Computed values

double perovskite barium zinc tungstate by DFT (PBEsol) → ΔH_f -2.57 eV atom⁻¹
monoclinic GaAl₃As₃Sb [#8] by SevenNet-l3i5 (machine-learned potential) → ΔH_f -0.38 eV atom⁻¹
triclinic CsRb₃As₄H₄ [#1] by r2SCAN meta-GGA → ΔH_f -0.39 eV atom⁻¹
AuAg2In [I4/mmm] by HSE06 hybrid DFT → ΔH_f -0.13 eV atom⁻¹
cubic ScZrRuZn [#216] by DFT (PBEsol) → ΔH_f -0.43 eV atom⁻¹
PdPtAgGa [I4/mmm] by AM05 → ΔH_f -0.43 eV atom⁻¹
tetragonal CsLiHgSe₂ [#119] by LAK → ΔH_f -0.94 eV atom⁻¹
tetragonal Hf₂Zr₃Cu [#123] by HSE06 hybrid DFT (remark: doubtful: it includes the strain energy of another functional's geometry) → ΔH_f -0.01 eV atom⁻¹
Ga2B4As3Sb3 [P3m1] by DFT-LDA (remark: doubtful: it includes the strain energy of another functional's geometry) → ΔH_f 0.17 eV atom⁻¹
LiFeSn2O6 [R3] by HSE06 hybrid DFT (remark: not the ground state) → ΔH_f -1.71 eV atom⁻¹
monoclinic BeZnCd₄Te₆ [#8] by AM05 (remark: doubtful: it includes the strain energy of another functional's geometry) → ΔH_f -0.37 eV atom⁻¹
trigonal KYS₂ [#164] by PET-OMat-S+D3(BJ) (machine-learned potential) → ΔH_f -2.01 eV atom⁻¹
monoclinic ZrSeTe [#12] by N12 (remark: doubtful: it includes the strain energy of another functional's geometry) → ΔH_f -1.04 eV atom⁻¹
Sc2Ni8AlIn [Immm] by DFT (PBEsol) → ΔH_f -0.38 eV atom⁻¹
monoclinic Hf₂CrMn₂Fe [#12] by r2SCAN+rVV10 (remark: doubtful: it includes the strain energy of another functional's geometry) → ΔH_f -0.17 eV atom⁻¹
hexagonal dititanium nitride [#194] by HSE06 hybrid DFT → ΔH_f -0.95 eV atom⁻¹ [experiment: Ti2N (P42/mnm): formation enthalpy -397.4 kJ/mol (handbook value quoted as experimental)]
tetragonal LaCdAsO [#129] by SevenNet-0 (machine-learned potential) → ΔH_f -1.82 eV atom⁻¹
ZrTi3Si4 [Pm] by r2SCAN+SOC → ΔH_f -0.82 eV atom⁻¹
rhombohedral Y₂In₂AlN₅ [#166] by DFT (PBEsol) → ΔH_f -0.83 eV atom⁻¹
In2AlNAs2 [P3m1] by SG4 → ΔH_f 0.01 eV atom⁻¹
rhombohedral CsBiS₂ [#166] by DFT (PBEsol) → ΔH_f -0.82 eV atom⁻¹
tetragonal HfAu₄Zn₃ [#123] by N12 → ΔH_f -0.27 eV atom⁻¹
monoclinic Cs₂Li₂Cd₂Te₃Se [#5] by PET-OMat-S (machine-learned potential) → ΔH_f -0.95 eV atom⁻¹
tetragonal MgInZr₈Cu₂ [#139] by r2SCAN+SOC → ΔH_f -0.16 eV atom⁻¹